First-principles data

gallium monotelluride, 2D sheet by PBE+D3 => ionization energy 5.3 eV
GeSi2 (C2/m), (110) surface, 11.1 Å film, hydrogen-capped by PBE0@PBE => ionization energy 5.5 eV
GaAlTe2, sheet by r²SCAN (remark: doubtful) => ionization energy 5.3 eV
In2S3 (R-3c), (0001) surface, 11.9 Å film by r²SCAN+rVV10 => ionization energy 7.1 eV
Ga5AlN6 (10-10) surface (P31m), 4.8 Å slab by HSE06@PBE => ionization energy 6.4 eV
LiMgAs (110) surface (F-43m), 8.8 Å slab by HSE06@PBE => ionization energy 4.9 eV
Cd3SSeTe (11-20) surface (P3m1), 6.6 Å slab by PBE => ionization energy 5.6 eV
cuprite red copper oxide (111) surface, 9.8 Å slab by HSEsol => ionization energy 5.8 eV; vs lab value: ionisation energy 5.78 eV ((111) face, 90 K, 6 eV laser photoemission)
InGaSb2 (11-20) surface (P3m1), 4.5 Å slab by PBEsol => ionization energy 5.1 eV
Cd2HgZn2S5 (11-20) surface (R3m), 6.0 Å slab by HSE03 => ionization energy 6.5 eV
Pb3SnI8 (P2/m), 2D sheet, thickness 1 layer by LDA => ionization energy 6.2 eV
Y2ScInN4 (11-20) surface (R-3m), 5.0 Å slab by LDA => ionization energy 3.6 eV